Computed values

tetragonal Li4OI2 (I4/mmm), freestanding sheet, 3 ML; PBEsol+D3(BJ); valence band maximum below the vacuum level: 6.0 eV
2H-SnS2 (P-3m1), sheet, 2 layers; LDA; valence band maximum below the vacuum level: 6.9 eV [measured: SnS2 (P-3m1): ionisation energy 6.54 eV]
Rb3Bi, (0001) film, about 12 Å thick, with Cs for the outermost Rb; PBE; valence band maximum below the vacuum level: 1.9 eV
2H epsilon-GaSe, freestanding sheet, 2 ML; HSE06@PBE; valence band maximum below the vacuum level: 5.8 eV [measured: GaSe (P-6m2): ionisation energy 5.4 eV (ultraviolet photoemission in ultrahigh vacuum)]
alpha-Sn (Fd-3m), (001) surface, 11.4 Å film, hydrogen-capped; PW91; valence band maximum below the vacuum level: 4.8 eV
orthorhombic AgTlSe (Pnma), (010) slab, 9.2 Å thin film; LDA; valence band maximum below the vacuum level: 5.1 eV
wurtzite BP (P63mc), (10-10) slab, 13.8 Å thin film; PBE+D3(BJ); valence band maximum below the vacuum level: 4.9 eV
corundum (Al2O3), (10-11) slab, 6.0 Å thin film; r2SCAN+D3(BJ); valence band maximum below the vacuum level: 8.6 eV